DFT results

Li₄HCl₃ (Pm3̄m, no. 221); DFT (PBEsol); ΔHf: -1.45 eV atom⁻¹
GaBPSb (P3m1, no. 156), under biaxial strain of +3% in the (0001) plane, other dimensions fixed; PBEsol+D3(BJ); hole effective mass (harmonic mean over directions): 0.212 m_e
macedonite (PbTiO₃), (001) in-plane biaxial strain of -2.4%; DFT (r2SCAN); calculated band gap: 2.10 eV
MoNbSi (P3m1, no. 156), keeping the TaNbSi lattice; DFT (PBEsol); avg. NN distance rNN: 2.555 angstrom; average distance from the Mo site to its 6 nearest neighbors: 2.636 angstrom
ordered In₀.₅Ga₀.₅N (P3m1, no. 156), (0001) in-plane biaxial strain of -1.2%; MACE-MPA-0 (machine-learned potential); cell volume per atom: 13.6 Å³/atom
PbBr2 (Fm-3m); HSE06@PBE; calculated band gap: 3.54 eV; vs experiment: PbBr2 (Pnma): band gap = 4.1 eV (8 K, two-photon excitation spectroscopy)
SnSi₅ (I4̄m2, no. 119), under biaxial strain of +3% in the (001) plane, other dimensions fixed; GFN1-xTB (tight binding); strain-induced change in total energy: 20.87 meV/atom; mean in-plane stress σ∥ (positive = tensile): 4.342 GPa
ScInN2 (P4/mmm); DFT (r2SCAN); cell volume per atom: 12.1 Å³/atom
rock-salt ZrN; DFT (PBEsol); EPC constant λ: 0.694; mean free path le of conduction electrons at 300 K: 6.085 nm; vs experiment: electron–phonon coupling constant = 0.67
ordered Ba₀.₅Sr₀.₅Al₄ (Cmmm, no. 65); DFT (PBEsol) (remark: doubtful: the k-mesh, or the interpolation on it, may be too coarse); lattice parameter a: 6.295 angstrom; c-axis lattice parameter: 6.327 angstrom
WGe (P6̄m2, no. 187); DFT (PBEsol); mass per unit volume: 13.65 g/cc; avg. NN distance rNN: 2.562 angstrom; lattice parameter a: 3.171 angstrom; c-axis lattice parameter: 3.584 angstrom; average distance from the Ge site to its 6 nearest neighbors: 2.562 angstrom
BaGe (Cmcm); PET-OMAD-S (machine-learned potential); cell volume per atom: 31.9 Å³/atom; vs experiment: volume = 32.45 Å³/atom (diffraction)